DFT (PBEsol) predicts that SrInAlTeSe<sub>3</sub> in Aem2, orthorhombic (remark: without LO-TO splitting) has a top optical phonon of 363 cm-1.
rev-vdW-DF2 gives TiZrSe<sub>4</sub> in P-3m1, trigonal (remark: without LO-TO splitting) a top optical phonon of 279 cm-1.
r2SCAN meta-GGA gives NaTbO2 in I41/amd (+1% biaxial strain in the (001) plane) (remark: without LO-TO splitting) a top optical phonon of 418 cm-1.
r2SCAN meta-GGA gives AuGaSe<sub>2</sub> in P-4m2, tetragonal (remark: without LO-TO splitting) a top optical phonon of 252 cm-1.
r2SCAN meta-GGA predicts that B<sub>7</sub>N<sub>5</sub>P<sub>2</sub> in I-4m2, tetragonal (P = 20 GPa) (remark: without LO-TO splitting) has a top optical phonon of 1195 cm-1.
r2SCAN meta-GGA gives MgZn<sub>4</sub>Se<sub>2</sub>Te<sub>3</sub> in R3m, rhombohedral (+2% uniaxial deformation along [1-100]) (remark: without LO-TO splitting) a top optical phonon of 300 cm-1.
r2SCAN meta-GGA predicts that Au2Al2S2TeSe in P1 (remark: without LO-TO splitting) has a top optical phonon of 428 cm-1.
MACE-MPA-0+D3(BJ) (machine-learned potential) predicts that CaO<sub>2</sub> in Cmcm, orthorhombic (remark: without LO-TO splitting) has a top optical phonon of 851 cm-1.
vdW-DF3-opt2 predicts that InSiS3 in P-31m (-1% biaxial strain in the (0001) plane) (remark: without LO-TO splitting) has a top optical phonon of 567 cm-1.
r2SCAN meta-GGA predicts that La<sub>2</sub>Zn<sub>2</sub>PSbO<sub>2</sub> in P4mm, tetragonal (-1.5% uniaxial deformation along [100]) (remark: without LO-TO splitting) has a top optical phonon of 430 cm-1.
PET-OMAD-S (machine-learned potential) predicts that Al<sub>4</sub>P<sub>3</sub>As in R-3m, rhombohedral (remark: without LO-TO splitting) has a top optical phonon of 332 cm-1.
r2SCAN meta-GGA predicts that CdZn<sub>4</sub>Se<sub>4</sub>Te in Imm2, orthorhombic (remark: without LO-TO splitting) has a top optical phonon of 228 cm-1.
PET-OMat-S+D3(BJ) (machine-learned potential) predicts that InN in F-43m (+0.8% biaxial strain in the (001) plane) (remark: without LO-TO splitting) has a top optical phonon of 447 cm-1. Experimentally, InN (F-43m) has a highest zone-centre phonon of 457 cm⁻¹ (film, Raman scattering).
PET-MAD-S 1.6+D3(BJ) (machine-learned potential) predicts that KLiSnS<sub>2</sub> in C2/m, monoclinic (P = 3 GPa) (remark: without LO-TO splitting) has a top optical phonon of 501 cm-1.
r2SCAN meta-GGA predicts that InGa<sub>2</sub>BSb<sub>3</sub>P in Cm, monoclinic (cell parameters taken from InGa<sub>2</sub>BAs<sub>3</sub>P) (remark: without LO-TO splitting) has a top optical phonon of 684 cm-1.
GAM gives In<sub>2</sub>GaAl<sub>2</sub>Sb<sub>5</sub> in R3m, rhombohedral (P = 1 GPa) (remark: without LO-TO splitting) a top optical phonon of 303 cm-1.
AM05 gives SbSO in I4/mmm (remark: without LO-TO splitting) a top optical phonon of 504 cm-1.
PET-MAD-S 1.6 (machine-learned potential) predicts that HgZn<sub>4</sub>STe<sub>4</sub> in R3m, rhombohedral (remark: without LO-TO splitting) has a top optical phonon of 295 cm-1.
Stillinger-Weber (force field) gives CdZnSeTe in P3m1, trigonal ((0001)-plane biaxial strain: -3%) (remark: without LO-TO splitting) a top optical phonon of 318 cm-1.
MACE-MPA-0+D3(BJ) (machine-learned potential) gives Sr4SbBiO in I4mm (remark: without LO-TO splitting) a top optical phonon of 272 cm-1.
PET-OMAD-S (machine-learned potential) gives PbSiGe6 in I-4 (+3% biaxial strain in the (001) plane, other dimensions held) (remark: without LO-TO splitting) a top optical phonon of 318 cm-1.
DFT (PBEsol) gives MgCdHgS<sub>3</sub> in P3m1, trigonal (remark: without LO-TO splitting) a top optical phonon of 346 cm-1.
DFT (PBEsol) gives MgAg<sub>2</sub>GeO<sub>4</sub> in I-4, tetragonal (remark: without LO-TO splitting) a top optical phonon of 737 cm-1.
MACE-MPA-0 (machine-learned potential) gives ScPd<sub>4</sub>AlGa<sub>2</sub> in P4/mmm, tetragonal (remark: doubtful: it relaxed to a cell whose proportions differ from the given one's by over 8%; without LO-TO splitting) a top optical phonon of 253 cm-1.